Ca2In2Te3 [R-3m] | r2SCAN meta-GGA | average volume per atom: 32.5 A^3/atom
Sc6Ti2O13 [Cm] | r2SCAN meta-GGA | average volume per atom: 12.7 A^3/atom
barium lithium fluoride [Pm$\bar{3}$m, #221] | HSE06 hybrid DFT | average volume per atom: 12.8 A^3/atom
Mg4V6N12Te [I-43m] | r2SCAN meta-GGA | average volume per atom: 15.5 A^3/atom
SnLi [Cmcm, #63] | rev-vdW-DF2 | average volume per atom: 21.9 A^3/atom [observed: SnLi (P2/m): volume 20.53 Å³/atom (diffraction)]
Bi$_5$Ba$_2$K$_3$O$_{15}$ [R$\bar{3}$m, #166] | r2SCAN+rVV10 | average volume per atom: 15.2 A^3/atom
CrPdLiO$_4$ [P4$_1$22, #91] | r2SCAN+U | average volume per atom: 10.5 A^3/atom
HfGaNI [Cmcm, #63] | r2SCAN+rVV10 | average volume per atom: 23.8 A^3/atom
SnAlTa$_6$ [Pm$\bar{3}$, #200] | r2SCAN meta-GGA | average volume per atom: 18.0 A^3/atom
IrMo$_6$Ge [Pm$\bar{3}$, #200] | r2SCAN meta-GGA | average volume per atom: 15.2 A^3/atom
V$_3$Bi$_2$Cs$_3$O$_{12}$ [P6$_3$, #173] | r2SCAN meta-GGA | average volume per atom: 19.9 A^3/atom
Ca$_2$MgC$_3$O$_9$ [C222$_1$, #20] | r2SCAN meta-GGA | average volume per atom: 11.6 A^3/atom
CuAg$_3$I$_4$ [P$\bar{4}$3m, #215] | r2SCAN+rVV10 | average volume per atom: 32.4 A^3/atom
Sn$_2$Li$_2$Te$_3$ [R$\bar{3}$m, #166] | r2SCAN+rVV10 | average volume per atom: 28.1 A^3/atom
MoTa$_2$C$_3$ [P6$_3$/mmc, #194] | r2SCAN meta-GGA | average volume per atom: 10.8 A^3/atom
Hf$_3$Si [P4$_2$/n, #86] | r2SCAN meta-GGA | average volume per atom: 19.8 A^3/atom
SnCs$_4$O$_4$ [P$\bar{4}$3n, #218] | r2SCAN meta-GGA | average volume per atom: 25.2 A^3/atom [observed: SnCs4O4 (P21/c): volume 25.88 Å³/atom (diffraction)]
Al$_2$MgSiAs$_4$ [I$\bar{4}$, #82] | r2SCAN+rVV10 | average volume per atom: 22.9 A^3/atom
orthorhombic zinc germanium dinitride [Pna2$_1$, #33] | r2SCAN meta-GGA | average volume per atom: 11.3 A^3/atom [observed: volume 11.40 Å³/atom (diffraction)]
MgZnO2 [Cmmm] | r2SCAN meta-GGA | average volume per atom: 12.3 A^3/atom
Sc$_7$CaO$_8$ [Fm$\bar{3}$m, #225] | r2SCAN meta-GGA | average volume per atom: 11.2 A^3/atom
SnAu$_2$Ag$_2$ [R$\bar{3}$m, #166] | r2SCAN+rVV10 | average volume per atom: 18.6 A^3/atom
antifluorite diberyllium boride | r2SCAN meta-GGA | average volume per atom: 8.0 A^3/atom [observed: volume 8.49 Å³/atom (diffraction)]
AlGeSi$_2$Te [R$\bar{3}$m, #166] | r2SCAN+rVV10 | average volume per atom: 24.6 A^3/atom
Al$_2$Mg [Fd$\bar{3}$m, #227] | r2SCAN meta-GGA | average volume per atom: 18.4 A^3/atom
V$_5$Ti$_2$C$_4$N$_3$ [R$\bar{3}$m, #166] | r2SCAN meta-GGA | average volume per atom: 9.1 A^3/atom
Ga$_4$As$_4$H$_4$IBr$_3$ [Pm, #6] | r2SCAN+rVV10 | average volume per atom: 23.0 A^3/atom
CoMn2O3 [P42/mmc] | r2SCAN+U | average volume per atom: 15.7 A^3/atom
Au$_2$ZnSiTe$_4$ [I$\bar{4}$, #82] | r2SCAN meta-GGA | average volume per atom: 29.0 A^3/atom
NiCdO$_3$ [R$\bar{3}$, #148] | r2SCAN+U | average volume per atom: 10.9 A^3/atom
LaNF [C2/m, #12] | r2SCAN meta-GGA | average volume per atom: 15.2 A^3/atom
PbKSb [Pnma, #62] | r2SCAN+rVV10 | average volume per atom: 35.3 A^3/atom